Calculated properties

DFT (r2SCAN) gives YZnSbO [R-3m] a volume of 19.9 Å³ per atom.
DFT (PBEsol) gives orthorhombic ordered Zn0.25Cd0.75Te [Amm2] a volume of 34.3 Å³ per atom.
DFT (PBEsol) gives hexagonal CdBaOSe [P63mc] a long-wavelength refractive index (mean over directions) of 2.388.
DFT (r2SCAN) predicts that Sr2Ca2As2S [I4/mmm] has a formation energy of -1.53 eV per atom.
PET-OMat-S (machine-learned potential) gives hexagonal LiSrAs [P63/mmc] (remark: without LO-TO splitting) a highest zone-center phonon frequency of 376 cm⁻¹.
r2SCAN+D3(BJ) predicts that CN6O [Pnma] (at 2 GPa) has a lattice constant a of 5.232 Å, a lattice constant b of 5.329 Å, a lattice constant c of 13.39 Å, a density of 1.993 g/cm³, a mean distance to the nearest neighbour of 1.172 Å and a shortest distance from N to its first shell of neighbours of 1.120 Å. When CN6O (Pnma) is measured, a = 5.431, b = 5.797, c = 13.8 Å (150 K, diffraction, on the paper's own axes).
HSEsol predicts that trigonal InRbSbH [P3m1] has a theoretical smallest direct gap of 1.171 eV.
hybrid DFT (HSE06) predicts that tetragonal ordered Mo2Si0.5Ge0.5 [I422] has a theoretical band gap of 0.00 eV.
MACE-MPA-0 (machine-learned potential) predicts that hexagonal Al2Cr [P6/mmm] has a lowest optical phonon at the zone centre (negative if imaginary) of -93.62 cm⁻¹.
DFT (r2SCAN) predicts that HfNbSi2C4 [P3m1] has a lattice constant a of 3.272 Å, a lattice constant c of 10.94 Å, a density of 6.149 g/cm³, a mean distance to the nearest neighbour of 1.969 Å, a shortest distance from C to its first shell of neighbours of 1.876 Å and a longest distance from C to its first shell of neighbours of 2.089 Å.
r2SCAN+SOC gives Rh2Al2Sn [P-3m1] a formation energy of -0.68 eV per atom.
r2SCAN+D3(BJ)-ATM predicts that trigonal BiCaKI6 [P312] ((0001) plane strained biaxially by +1.6%) has a mean electronic relative permittivity of 3.838, a long-wavelength refractive index (mean over directions) of 1.959 and a birefringence (extraordinary less ordinary index) of -0.125.
rev-vdW-DF2 predicts that In2BP3 [I-4m2] (remark: doubtful: the gap is so narrow that the bands may be inverted) has a mean electron effective mass of 0.26 electron masses.
hybrid DFT (HSE06) predicts that hexagonal GaN (+1.5% [0001]/[1-100] shear strain) has a theoretical smallest direct gap of 3.165 eV. Experimentally, unstrained GaN (wurtzite, P63mc) has a band gap of 3.39 eV (298 K).
CHGNet 0.3.0 (machine-learned potential) gives A15 SnV3 ((001) plane strained biaxially by +0.5%) (remark: without LO-TO splitting) a highest zone-center phonon frequency of 218 cm⁻¹.
DFT (PBEsol) gives cubic Pt [Fm-3m] a density of states within about 0.2 eV of the Fermi level of 1.768 states/eV per atom, a mean Fermi velocity of 4.373 10⁵ m/s, a Drude plasma energy (mean over directions) of 8.891 eV and a resistivity times mean free path, ρλ (mean over directions) of 3.441 10⁻¹⁶ Ω m². Experimentally, it has a plasma energy of 6.6 eV (300 K, infrared Drude fit).
rVV10 gives SnGe5P6 [Cm] a bulk modulus of 40 GPa.
hybrid DFT (HSE06) predicts that orthorhombic HgPb3S3Te [Pmm2] has a theoretical smallest direct gap of 0.929 eV and a hole mass (harmonic mean over directions) of 0.162 m_e.
revPBE0+SOC predicts that rhombohedral ZrLa2CaO6 [R3] has a theoretical smallest direct gap of 6.995 eV.
DFT (r2SCAN) gives W2Co3Al [Cmmm] (-3.6% biaxial strain in the (001) plane, other dimensions held) a mean distance to the nearest neighbour of 2.365 Å, a shortest distance from Al to its first shell of neighbours of 2.265 Å and a longest distance from Al to its first shell of neighbours of 2.705 Å.
DFT (PBEsol) gives rhombohedral In3ScZn2O8 [R-3m] a bulk modulus of 152 GPa.
PET-OMat-S (machine-learned potential) predicts that orthorhombic AgYSSe [Cmm2] has a formation energy of -1.29 eV per atom.
LDA+U predicts that tetragonal AlCuBr4 [I-4] has a shear modulus (Hill average) of 10.01 GPa, a Young's modulus (Hill average) of 25.10 GPa, an elastic constant C11 of 24.21 GPa, an elastic constant C12 of 8.42 GPa and an elastic constant C13 of 15.81 GPa.
BEEF-vdW predicts that InFBrI [R3m] has a formation energy of -1.17 eV per atom.
PET-OMat-S (machine-learned potential) gives tetragonal Mo2Nb [P4/mmm] a shear modulus (Hill average) of 80.88 GPa, a Young's modulus (Hill average) of 216.7 GPa, an elastic constant C11 of 382.9 GPa, an elastic constant C12 of 147.5 GPa, an elastic constant C13 of 146.6 GPa and an elastic constant C33 of 376.6 GPa.
DFT (PBEsol) gives rhombohedral BaAlBSnO6 [R3] (remark: doubtful) a hole mass (harmonic mean over directions) of 3.903 m_e.
r2SCAN0 gives tetragonal ordered CaS0.5Se0.5 [P4/mmm] ((001) plane strained biaxially by +0.75%) a theoretical smallest direct gap of 4.223 eV.
DFT (PBEsol) gives cubic Hf2C [Fd-3m] a formation energy of -0.75 eV per atom.
DFT (PBEsol) predicts that tetragonal NbZrCN [P4/mmm] has a formation energy of -1.25 eV per atom.
hybrid DFT (HSE06) gives tetragonal NbRbO3 [P4mm] a volume of 16.5 Å³ per atom. Experiment gives NbRbO3 (P-1) a volume of 17.24 Å³/atom (diffraction).
DFT (r2SCAN) predicts that InBN2 [P-4m2] (-1.5% biaxial strain in the (110) plane) has a volume of 9.9 Å³ per atom.
PET-MAD-S 1.6 (machine-learned potential) gives orthorhombic Ru2MoNb3 [Cmmm] ((001) plane strained biaxially by -1.5%) a volume of 15.9 Å³ per atom.